compound	symmetry	system	method	mean atomic volume [Å³ per atom]	experiment
C15 Al₂Sc	-	-	SevenNet-l3i5 (machine-learned potential)	18.2	-
tetragonal perovskite BaO₃Ti	-	under biaxial strain of +1.5% in the (001) plane	PBEsol	12.9	unstrained BaO3Ti (P4mm): volume = 12.86 Å³/atom (diffraction)
spinel In₂O₄Zn	-	-	PBEsol	12.7	-
Ba₂NbS₆Ti	No. 164	-	MACE-MPA-0 (machine-learned potential)	23.7	-
Ge₄Ni₃Pt	No. 6	-	r2SCAN+rVV10	14.0	-
19H-SiC	P3m1	-	MACE-MPA-0 (machine-learned potential)	10.6	volume = 10.34 Å³/atom (diffraction)
AlCdInO₄	No. 160	-	PBEsol	12.3	-
NiGa2Se4	I-42m	+0.5% biaxial strain in the (001) plane	SevenNet-0 (machine-learned potential)	24.1	-